Computed values

Si4As2S11 (C2) by DD-r2SCANH with spin-orbit coupling => calculated energy gap 5.21 eV
LiAuCl2 (P63/mmc) by HSE06 => calculated energy gap 3.92 eV
Y3Cu2Zn2P5 (R3m) by HSE06 => calculated energy gap 0.00 eV
NH4F (P63mc) by HSE06 => calculated energy gap 7.81 eV
Na7Re2N7 (P-1) by HSE06 => calculated energy gap 2.54 eV
LiCuTiBr6 (P1) by HSE06 => calculated energy gap 1.81 eV
U2MoOsC4 (Pmn21) by r2SCAN => calculated energy gap 0.00 eV
CuNb2BS2 (P3m1) by PBE => calculated energy gap 0.00 eV
VMnB3 (Cmcm) by r2SCAN => calculated energy gap 0.00 eV
CsAsO3 (C2221) by DD-r2SCANH with spin-orbit coupling => calculated energy gap 7.83 eV
CsTlO2 (P63/mmc) by HSE06+D3 => calculated energy gap 2.36 eV
SrPbMn2O6 (Imma) by r2SCAN+U => calculated energy gap 0.00 eV
RaAl2Se4 (I422) by HSEsol => calculated energy gap 4.02 eV
Cu2MgAl2Te5 (Cm) by r2SCAN => calculated energy gap 1.44 eV
RbK2AlF6 (Fm-3m) by HSE06 => calculated energy gap 8.26 eV
KB2PO6 (Cc) by HSE06 => calculated energy gap 8.03 eV
ZnAl2S4 (R3m) by HSEsol => calculated energy gap 0.83 eV [observed: ZnAl2S4 (spinel, Fd-3m): band gap = 3.42 eV]
SrAl2TeSe3 (C2) by HSEsol => calculated energy gap 3.42 eV
Ag2FeO4 (Pnma) by r2SCAN => calculated energy gap 0.58 eV
Zr3Ir3BiSb2 (P3m1), start: r²SCAN by GW (G0W0@r2SCAN) => calculated energy gap 1.58 eV
La2CuAuSe4 (P2/c) by r2SCAN+rVV10 => calculated energy gap 1.33 eV
UOTe (P4/nmm) by HSE06 => calculated energy gap 0.10 eV [observed: band gap = 0 eV (a metal, no gap)]
MgOsO4 (Cmmm) by HSE06 => calculated energy gap 1.72 eV
Na3Cu8Se8 (P-3m1) by r2SCAN+rVV10 => calculated energy gap 0.00 eV